Calculated properties

hybrid DFT (HSE06) run on antifluorite Mg₂Si, uniaxial strain ∥ [001]: +2.4%, transverse dimensions constant finished: calculated energy band gap = 0.5 eV [observed: unstrained Mg2Si (antifluorite, Fm-3m): band gap 0.77 eV (0 K, indirect)]
hybrid DFT (HSE06) run on K4NiP2S8 (P-1) finished: calculated energy band gap = 3.1 eV
DFT-LDA run on intermetallic ZrAgGa₅ (P4/mmm) finished: enthalpy of formation = -0.2 eV atom⁻¹
DFT (r2SCAN) run on intermetallic NbCoMo₄ (Cmm2), +2.4% biaxial (001) strain at constant perpendicular cell length finished: lowest optical phonon frequency at Γ (imaginary shown as negative) = -44.51 cm^-1
PET-OMat-S (machine-learned potential) run on intermetallic Rh₅Cu (P4/mmm), pressure: 8 GPa finished: volume per atom = 13 Å3/atom
optB86b-vdW run on In2BiTe (R-3m) finished: density of electronic states g(E) within roughly 0.2 eV on either side of the Fermi level = 0.411 states/eV per atom, average Fermi velocity = 9.204 10⁵ m/s
SevenNet-0 (machine-learned potential) run on Sc6Bi3TeSe2 (C2/m) finished: enthalpy of formation = -1.2 eV atom⁻¹
DFT (PBEsol) run on hafnium tin oxide HfSn₃O₈ (P2) finished: average ε_∞ = 4.716, isotropically averaged refractive index n(λ → ∞) = 2.172
DFT (PBEsol) run on cadmium mercury zinc selenide CdHg₃Zn₄Se₈ (P3m1) finished: K_0 = 56 GPa
CAM-B3LYP run on In₃AlAs₂Sb₂ (Cmm2), +0.5% strain applied along the [010] axis finished: calculated E_g^dir = 2.755 eV
MS1 run on NaGaSnO4 (I-4) finished: hole effective mass m_h* harmonically averaged over directions = 1.308 m₀
DFT-LDA run on In6P5As (P-4m2) (remark: doubtful: it includes the strain energy of another functional's geometry) finished: enthalpy of formation = -0.2 eV atom⁻¹
mBEEF run on BaSrLaCa3 (I4/mmm) (remark: doubtful: it includes the strain energy of another functional's geometry) finished: enthalpy of mixing ΔH_mix from the P4/mmm end members BaSr₂Ca₃ and BaLa₂Ca₃ = 26.37 meV/atom
TPSS run on MgZn₄SeTe₄ (Imm2), +2.4% strain applied along the [001] axis finished: calculated energy band gap = 1.4 eV
TPSSh run on palladium platinum silver sulfide PdPtAgS₃ (C2/m) finished: volume per atom = 19 Å3/atom
EAM (force field) run on intermetallic PtNiCuAl₂ (Cm) finished: volume per atom = 15 Å3/atom
DFT (PBEsol) run on HgBe4STe4 (R3m) (remark: doubtful) finished: CBM effective mass = 0.49 m₀
WC run on ZnGeN₂ (R3̄m) finished: calculated energy band gap = 0.8 eV [observed: ZnGeN2 (Pna21): band gap 3.2 eV (powder, diffuse reflectance at room temperature)]
DFT (r2SCAN) run on NbTi3Sb2P2 (P3m1), -1.5% uniaxial strain along [0001] finished: lowest optical phonon frequency at Γ (imaginary shown as negative) = 99.58 cm^-1
r2SCAN+D3(BJ) run on Y4Sb2S3 (P-3m1) finished: volume per atom = 27 Å3/atom
DFT (PBEsol) run on Ba₂Pd₂TeSe (C2/m) finished: maximum zone-centre vibrational frequency of the computational cell = 170.1 cm^-1, enthalpy of mixing ΔH_mix from the P63/mmc end members BaPdTe and BaPdSe = 9.073 meV/atom
DFT (PBEsol) run on magnesium zinc mercury arsenide Mg₄Zn₃HgAs₄ (P1) finished: volume per atom = 21 Å3/atom
r2SCAN+SOC run on α-O (C2/m), pressure: 3 GPa finished: net magnetic moment μ = 1.0 Bohr magnetons per atom
r2SCAN-L run on Zn3Al2 (I4/mmm) (remark: doubtful: it includes the strain energy of another functional's geometry) finished: enthalpy of formation = 0.0 eV atom⁻¹
DFT (r2SCAN) run on In7PSb6 (I-4m2) finished: enthalpy of formation = -0.2 eV atom⁻¹
PET-OMat-S (machine-learned potential) run on DyRuAsO (P4/nmm) finished: volume per atom = 16 Å3/atom [observed: volume 16.20 Å³/atom (295 K, diffraction)]
hybrid DFT (HSE06) run on CdMgZnSSe₂ (Cc), uniaxial strain ∥ [010]: +1.5%, transverse dimensions constant finished: calculated energy band gap = 2.6 eV
DFT (r2SCAN) run on francium yttrium telluride FrYTe₂ (P6₃/mmc) finished: enthalpy of formation = -1.6 eV atom⁻¹
hybrid DFT (HSE06) run on barium calcium arsenide Ba₃Ca₂As₄ (C2/m) finished: calculated energy band gap = 0.4 eV
DFT (r2SCAN) run on zinc blende ZnS (F4̄3m), -3% strain applied along the [001] axis finished: volume per atom = 19 Å3/atom [observed: unstrained ZnS (F-43m): volume 19.78 Å³/atom (diffraction)]
SevenNet-l3i5 (machine-learned potential) run on indium bismuth oxide InBiO₄ (Cmmm), (001)-plane biaxial strain: -1.5% finished: volume per atom = 14 Å3/atom
DFT (PBEsol) run on BeCd3S4 (P-43m), +1% biaxial strain in the (001) plane (remark: without LO-TO splitting) finished: top zone-centre optical mode = 470 cm^-1